We ran PBEsol, Reuss's bound at 300 K on AlB2-type ScB2 (P6/mmm) and found that its PBEsol Reuss bulk modulus K_R at 300 K is 192 GPa. Experiment gives it a bulk modulus of 196 GPa (powder, high-pressure X-ray diffraction).